formula; symmetry; functional; shear modulus [GPa]; Young's modulus [GPa]; Poisson ratio; density [g/cm³]; hydrostatic bulk modulus [GPa]; universal anisotropy index; measured
ZrNi9Al2; P4/mmm; r2SCAN; 93.9; 243; 0.29; 8.05; 197; 0.78; -
CaFeCoAs2; I-4m2; r2SCAN; 29.7; 76.9; 0.30; 5.74; 56.8; 1.5; -
IrPt; R-3m; r2SCAN; 121; 323; 0.33; 21.8; 315; 0.36; Ir0.5Pt0.5 (fcc solid solution, Fm-3m): bulk modulus = 321 GPa (300 K, synchrotron XRD in diamond anvil cell)
ScTaGe; P4/nmm; r2SCAN; 52.6; 139; 0.32; 8.72; 127; 5.9; -
La3SbO7; Cmcm; r2SCAN; 68.9; 175; 0.27; 6.53; 124; 0.31; -
Pt5Zn3; Cmmm; r2SCAN; 71.2; 192; 0.35; 16.8; 214; 0.70; -
La2PdPtZn4; Amm2; r2SCAN; 21.1; 58.0; 0.38; 8.76; 72.2; 4.8; -
LaRh2Ga2; P4/nmm; r2SCAN; 32.2; 89.0; 0.38; 8.54; 126; 0.07; -
Mg4Ag3Zn; R-3m; r2SCAN; 30.5; 79.5; 0.30; 5.65; 67.2; 3.9; -
Ti3Nb2; I4/mmm; r2SCAN; 19.3; 54.7; 0.42; 6.16; 115; 0.57; "Ti0.6Nb0.4 (alloy, Im-3m): Young's modulus = 80 GPa; Ti0.6Nb0.4 (alloy, β (bcc), Im-3m): bulk modulus = 126.6 GPa (single crystal, from single-crystal elastic constants)"
CaSc2MoO6; P1; r2SCAN+U; 70.3; 185; 0.31; 4.35; 163; 0.17; -
ScTa2S4; Imm2; r2SCAN; 62.6; 158; 0.26; 6.91; 108; 0.58; -
Ti2MnIn; P4/mmm; r2SCAN; 51.5; 130; 0.26; 6.56; 89.5; 0.45; -
La2BiO5; C2; r2SCAN; 35.0; 93.4; 0.33; 6.95; 91.6; 2.3; -
Rh2ZnAl; Pmma; r2SCAN; 103; 264; 0.28; 9.37; 205; 0.16; -
α-ZrPt; -; r2SCAN; 58.9; 159; 0.35; 12.4; 175; 1.5; -
tantalum trisulfide (TaS3); C2/m; r2SCAN+rVV10; 22.2; 56.5; 0.27; 5.86; 35.5; 4.5; "TaS3 (orthorhombic, C2221): Young's modulus = 350 GPa (298 K, along chain axis, vibrating reed); TaS3 (phase not stated): density = 5.959 g/cm³ (x-ray)"
Mg3PtAu2; P4/mmm; r2SCAN; 31.1; 84.7; 0.36; 10.9; 103; 5.7; -
Ba2NiUO6; Fm-3m; r2SCAN+U; 58.9; 153; 0.30; 7.61; 125; 0.04; -
Sr2PdCuAs2; P-6m2; r2SCAN; 37.8; 95.5; 0.26; 5.94; 64.8; 0.25; -
C20H14CdO10; P-1; r2SCAN+rVV10; 8.9; 23.5; 0.32; 2.04; 18.1; 6.0; -
Pb5V3O12Cl; P63/m; r2SCAN; 23.6; 60.9; 0.29; 6.86; 46.7; 0.23; density = 6.8 g/cm³ (vanadinite)
Ni5CoS8; F-43m; r2SCAN; 49.4; 126; 0.27; 4.77; 92.3; 0.02; -
PdAg5; Cmmm; r2SCAN; 34.2; 93.4; 0.36; 10.6; 114; 1.4; -
Ni3PtGa4; R3; r2SCAN; 67.0; 178; 0.32; 10.4; 169; 0.04; -
Ta2NbMo; P4/mmm; r2SCAN; 46.2; 129; 0.40; 13.2; 208; 0.64; -
CuMg14AlO16; P4/mmm; r2SCAN; 121; 292; 0.21; 3.83; 167; 0.21; -
AlCrSe3; Cmc21; r2SCAN+rVV10; 21.5; 54.8; 0.27; 4.68; 34.1; 3.9; -
MgAu4Zn3; P4/mmm; r2SCAN; 24.7; 69.4; 0.40; 13.1; 121; 7.8; -
Cu7In3; P-1; r2SCAN; 49.1; 129; 0.32; 9.10; 118; 0.21; -
Ta3Mo; P21/m; r2SCAN; 74.5; 200; 0.35; 15.3; 217; 0.22; -
Ba2MgZn3Ge4; P-4m2; r2SCAN; 39.7; 96.9; 0.22; 5.85; 57.6; 0.24; -